Calculated properties

When In4AlGaSb6 (space group P3m1) (-2.4% biaxial strain in the (0001) plane) is calculated with DFT (PBE), the mean in-plane stress, positive in tension is -2.213 GPa.
When Hg2AsF (space group R3m) (at 4 GPa) is calculated with DFT (PBE), the density is 10.22 g/cm³, the mean distance to the nearest neighbour is 2.536 Å, the shortest distance from As to its first shell of neighbours is 2.559 Å, the longest distance from As to its first shell of neighbours is 2.648 Å and the change in volume is -25.04 %.
When M'-YTaO4 (space group P2/c, #13) is calculated with MACE-MPA-0+D3(BJ) (machine-learned potential), the energy relative to the C2/m structure is -102.2 meV/atom.
When RuSb4 (space group P21/c) is calculated with PET-MAD-S 1.6 (machine-learned potential), the volume is 25 Å³/atom.
We ran DFT (r2SCAN) on PtPdSi2 (space group Pmc21, #26) and found that its density of states within about 0.2 eV of the Fermi level is 0.232 states/eV per atom.
We ran DFT (PBEsol) on NaZnSb (space group P4/nmm, #129) and found that its formation energy is -0.3 eV/atom.
We ran MEAM (force field) on Ni2Cu (space group I4/mmm) and found that its volume is 11 Å³/atom.
When GaBPAs (space group P3m1, #156) (-2.4% biaxial strain in the (0001) plane) is calculated with DFT (LDA), the theoretical band gap is 0.0 eV.
When Sc3AlN4 (space group R-3m) is calculated with DFT (PBE), the theoretical band gap is 0.2 eV.
When unstrained MnFeAs (Cu2Sb type, P4/nmm) is measured, the ordered moment is 3.6 μB (for Mn, M(II) site, mainly Mn). We ran DFT (PBE) on MnFeAs (space group P4/nmm, #129) (+1.5% biaxial strain in the (001) plane) and found that its density of states within about 0.4 eV of the Fermi level is 0.725 states/eV per atom and its largest spin moment on one atom is 3.163 μB.
When GeSb (space group P4/mmm) is calculated with DFT (LDA), the density of states at the Fermi level is 0.503 states/eV per atom and the mean Fermi velocity is 12.27 10⁵ m/s.
We ran PET-OMAD-S (machine-learned potential) on SnGe2S3 (space group Cm) (remark: doubtful: it relaxed to a cell whose proportions differ from the given one's by over 8%) and found that its lowest optical phonon at the zone centre (negative if imaginary) is 68.01 cm⁻¹.
We ran DFT (PBE) on ordered MgS0.5Se0.25Te0.25 (space group P3m1, #156) (-3% biaxial strain in the (0001) plane) and found that its lowest optical phonon at the zone centre (negative if imaginary) is 32.55 cm⁻¹.
When PtSi (space group F-43m, #216) is calculated with MACE-MPA-0 (machine-learned potential), the bulk modulus is 117 GPa.
Experimentally, unstrained PbSe (Fm-3m) has a volume of 28.45 Å³/atom (120 K, diffraction). We ran DFT (LDA) on PbSe (space group Cmcm, #63) (+1.2% uniaxial strain along [100]) and found that its volume is 27 Å³/atom.
We ran PET-OMAD-S+D3(BJ) (machine-learned potential) on anti-litharge CuI (-2% uniaxial strain along [110]) and found that its lowest optical phonon at the zone centre (negative if imaginary) is 22.95 cm⁻¹.
We ran DFT (PBEsol) on Ba3In2O5F2 (space group I4/mmm, #139) and found that its mean electron effective mass is 0.33 m_e.
We ran DFT (LDA) on ZnCdNF (space group P3m1, #156) (at 5 GPa) and found that its density of states within about 0.2 eV of the Fermi level is 0.119 states/eV per atom.
When Li2PdSb (space group F-43m, #216) is calculated with DFT (PBE), the volume is 17 Å³/atom.
We ran MACE-MPA-0 (machine-learned potential) on In6NP3Sb2 (space group P3m1, #156) (remark: without LO-TO splitting) and found that its highest zone-center phonon frequency is 518 cm-1.
When ZrTa5C6 (space group P2/m, #10) (-2% biaxial strain in the (001) plane) is calculated with WC, the density of states within about 0.4 eV of the Fermi level is 0.308 states/eV per atom.
We ran MACE-MPA-0 (machine-learned potential) on ordered Si0.5Ge0.5 (space group Pmma, #51) (+3.6% shear strain between [010] and [100]) and found that its energy relative to the unstrained cell is 2.718 meV/atom and its shear stress is 1.111 GPa.
When a 2D form of SnSe is calculated with DFT (r2SCAN) (remark: doubtful: it relaxed to a cell whose proportions differ from the given one's by over 8%), the mean electron effective mass is 0.20 m_e.
We ran PET-OMat-S (machine-learned potential) on alpha-Ti (space group P63/mmc) (remark: without LO-TO splitting) and found that its highest zone-center phonon frequency is 241 cm-1.